Compound  Space group  Case  Method  Remark  Electron affinity (EA) [eV]  observed
zinc blende ZnSe  -  (110) face, 17.9 Å thin film  HSEsol  -  3.7  electron affinity 4.12 eV ((110) face, photoemission ionisation energy minus band gap)
K2PtC2  -  (11-20) surface slab, thickness: approx. 10 Å, indexing: ordered cell  TPSS  -  1.5  -
rock salt CaSe  -  (110) face, 6.3 Å thin film  DFT (PBE)  -  2.8  CaSe (Fm-3m): electron affinity 2.32 eV (temperature dependence of conductivity and thermionic emission)
ZnSnAsSb  #160  (11-20) face, 4.3 Å thin film  DFT (PBEsol)  -  4.3  -
Hf2PS2Cl  Pm  sheet, 1 layer  HSE06@PBE  doubtful  4.8  -
CdTe  -  (110) film, about 14 Å thick  MS2  -  3.8  -
ordered Mg0.25Zn0.75O  #156  (11-20) face, 8.1 Å thin film  vdW-DF-C09  -  4.1  -
2H-AlN  -  (10-10) face, 16.2 Å thin film  r2SCAN meta-GGA  -  2.6  AlN (wurtzite, P63mc): electron affinity 1.9 eV (298 K)
PbTe  #225  (110) face, 18.1 Å thin film  r2SCAN+rVV10  -  3.9  PbTe (Fm-3m): electron affinity 4.6 eV (photoemission)
ZrSnS4  #10  2D sheet, 2 ML  rVV10  -  6.6  -
Al6As5P  #157  (10-10) face, 6.0 Å thin film  AM05  -  4.4  -
ordered In0.5Ga0.5S  -  2D sheet  DFT (PBEsol)  doubtful  4.5  -
ordered Mg0.5Cd0.5Te  #160  (11-20) face, 7.0 Å thin film  HSE06@PBE  -  3.4  -
fluorite-type SrCl2  -  (111) face, 16.0 Å thin film  PBE+D4  -  2.0  -
GaAl2P3  -  (010) surface slab, roughly 12 Å in thickness, corresponding to a {110} face of the cubic parent  LAK  -  4.1  -
HfGeTe4  Cmc21  (110) surface, 11.5 Å film  DFT (PBEsol)  -  4.2  -
alpha-quartz GeO2  P3221  (0001) surface, 5.8 Å film  r2SCAN meta-GGA  -  6.1  -
Na3As-type Li3P  -  (10-10) face, 7.3 Å thin film  DFT (PBEsol)  -  3.3  -
ordered GeS0.5Te0.5  #8  (010) face, 6.0 Å thin film  DFT (PBEsol)  -  4.3  -
baddeleyite TiO2  -  (001) face, 10.0 Å thin film  DFT (PBE)  -  4.9  TiO2 (phase not stated): electron affinity 4.2 eV (approximate, solar cell photoanode)
Mo3S4Se2  Cm  sheet, 1 layer  HSE06@PBE  -  3.5  -
YScInN3  -  (010) surface slab, thickness: approx. 7 Å, indexing: ordered cell  HSEsol  -  2.3  -
SnGeS2  Cm  (010) surface, 5.9 Å film  revPBE  -  3.7  -
rhombohedral MoS2  -  2D sheet, 3 ML  r2SCAN+rVV10  doubtful  4.4  MoS2 (P63/mmc): electron affinity 4 eV
rock salt LiCl  #225  (110) face, 8.9 Å thin film  DFT (PBEsol)  -  1.5  -
SnSi2Ge3  #44  (010) face, 12.1-Å-thick slab passivated with hydrogen  LAK  -  3.2  -
AgCrP2Se6  #5  2D sheet, 2 ML  DFT (PBE)  -  4.4  -
Si-XII  -  (10-11) face, 19.8-Å-thick slab passivated with hydrogen  DFT-LDA  -  4.1  -
θ-Al2O3  #12  (100) face, 5.8 Å thin film  DFT (PBEsol)  -  2.8  Al2O3 (phase not stated): electron affinity 1.92 eV
HgCdSTe  #156  (11-20) face, 8.7 Å thin film  DFT (PBE)  -  4.3  -
matlockite PbFCl  -  (100) face, 10.0 Å thin film  DFT-LDA  -  3.2  -
Bi2Se3  #62  (100) face, 17.5 Å thin film  DFT (PBEsol)  -  4.3  -